AlCuF₆ (R3̄) by DFT-r2SCAN (remark: doubtful) → effective mass of electrons 6.19 mₑ
beta-WP₂ by DFT-r2SCAN → density of states within about 0.4 eV of the Fermi energy 0.167 states/eV per atom
FeY₄Ge₈ (Pmm2), neutral germanium interstitial, 26-atom cell, chemical potentials of the pure elements by PET-OMat-S (machine-learned potential) → E_f 0.83 eV
TiV₂Ag₂S₆ (C2/m) by DFT-r2SCAN → minimum interatomic distance 2.274 Å
In₃ScY₂Se₆(010) surface (C2/m), 6.0-Å-thick slab by DFT-r2SCAN → VBM depth below vacuum 3.87 eV
CoCuK₂H₆(112̄0) surface (P3̄m1), 5.6-Å-thick slab by DFT-PBEsol → E_vac − E_CBM 1.37 eV
NiAgO₂ (C2/c) by DFT-PBEsol → cell volume per atom 11.2 Å³ per atom; vs experimental value: NiAgO2 (R-3m): volume = 11.45 Å³/atom (diffraction)
FeIr2 (P-3m1), (11-20) surface, 6.7 Å film by DFT-r2SCAN → density of states within about 0.2 eV of the Fermi energy 1.015 states/eV per atom, spin polarisation of the electronic states near the Fermi level -7.89 %, maximum atom-resolved spin moment 3.378 μ_B
MgGeNb2O8 (Cm), Ti substituting for Nb (site 2 of 2), 1 in 8 by DFT-HSE06 (remark: doubtful: the run may have ended in a false, metastable or unconverged electronic or spin state) → calculated widest band gap in the vicinity of the Fermi level 4.686 eV, calculated HOMO-LUMO energy gap ΔEHL 0.000 eV, total magnetization of the cell 0.000 μ_B, maximum atom-resolved spin moment 0.000 μ_B
HfY₂P₃ (I4/mmm) by SevenNet-l3i5 (machine-learned potential) → Hill-averaged shear modulus GH 49.87 GPa, VRH-averaged elastic modulus E 128.4 GPa, single-crystal elastic constant C11 157.9 GPa, single-crystal elastic constant C12 80.32 GPa, single-crystal elastic constant C13 53.72 GPa, single-crystal elastic constant C33 214.1 GPa
Ni₃Ba(112̄0) surface (R3̄m), 8.1-Å-thick slab by HISS (remark: doubtful: the cells may be in different spin or electronic states, so their differences needn't come from the stated change) → density of states within about 0.2 eV of the Fermi energy 0.500 states/eV per atom
BaLa5Sb6 (C2/m), (010) surface, 13.9 Å film by HSEsol → calculated bandgap 0.00 eV
SrGe₂As₂, sheet by HSEsol → E_vac − E_CBM 3.51 eV
PdPS (Pbcn), sheet, 1L by HISS → calculated smallest direct gap 2.861 eV; vs experimental value: bulk PdPS (Pbcn): optical gap = 1.38 eV (single crystal, 298 K, optical transmission)
TiHfSi₂O₈(010) surface (Immm), 9.4-Å-thick slab by MACE-MPA-0 (machine-learned potential) → surface energy σ 0.81 J/m^2
SnZrS₄ (C2/c) by r²SCAN+D3(BJ) → harmonic mean of the directional hole effective masses 0.794 mₑ